Computed values

Hf₃Zr₃MnInBi (P3), 2 + 2 superlattice by r²SCAN → volume 21.5 Å3/atom
TiSiO₄ (I4₁md) by PET-OMat-S (machine-learned potential) → volume 9.3 Å3/atom
cubic CaGeO3 perovskite (Pm-3m) by SCAN → volume 10.4 Å3/atom; vs observed: CaGeO3 (Pnma): volume 10.32 Å³/atom (diffraction)
LaCuSi (P6₃/mmc) by r²SCAN → volume 21.5 Å3/atom; vs observed: volume 21.41 Å³/atom (diffraction)
Cd₃MgSe₂S₂ (R3m), 4 + 4 superlattice by PBEsol → volume 25.9 Å3/atom
Cu₂SnSb (P6̄m2) by PBEsol → volume 18.6 Å3/atom
FeNiPd₃Au (Pmma), 2 + 2 superlattice by PET-OMat-S (machine-learned potential) → volume 14.6 Å3/atom
scheelite-type ZrSiO₄ by MACE-MPA-0+D3(BJ) (machine-learned potential) → volume 10.1 Å3/atom; vs observed: volume 9.81 Å³/atom (diffraction)
Fe₂Pt₂NiAuCu₂ (P4̄m2), 2 + 2 superlattice by MS1 → volume 13.0 Å3/atom
Y₂Pt₄PbGe (P6̄m2), 2 + 2 superlattice by PBEsol → volume 19.4 Å3/atom
KErO2 (R-3m) by PBEsol → volume 15.5 Å3/atom; vs observed: volume 15.78 Å³/atom (diffraction)
LaSc3P4 (Cmmm) by r²SCAN → volume 21.1 Å3/atom
ZrTiSi₄ (C2/m), 2 + 2 superlattice by r²SCAN → volume 15.5 Å3/atom
Cr4Mn6AlIn (P4/mmm), 1 + 1 superlattice by PBEsol → volume 11.7 Å3/atom
NaCl-type KBr by r²SCAN+D4 → volume 35.6 Å3/atom; vs observed: volume 35.69 Å³/atom (diffraction)
ScInTeSe (Pc), 2 + 2 superlattice by PET-OMat-S (machine-learned potential) → volume 28.5 Å3/atom
NbMo₂Ru₃ (P6̄m2) by MACE-MPA-0 (machine-learned potential) → volume 15.2 Å3/atom
PdCuTe4 (P2/m) by r²SCAN → volume 25.3 Å3/atom
FrKAgAuTe2 (P3m1), 1 + 1 superlattice by PET-MAD-S 1.6 (machine-learned potential) → volume 35.0 Å3/atom
Y₅P (R3̄m) by r²SCAN → volume 31.2 Å3/atom
InBiSe₂ (R3̄m) by N12 → volume 28.4 Å3/atom
AlGaN₂ (P3m1), 3 + 3 superlattice by PET-MAD-S 1.6 (machine-learned potential) → volume 10.9 Å3/atom
LaZnAl2Ge (I4mm) by PET-OMat-S (machine-learned potential) → volume 20.2 Å3/atom
Sr₂Y₂CuAgSeSTe₄ (Amm2), 1 + 1 superlattice by r²SCAN → volume 27.9 Å3/atom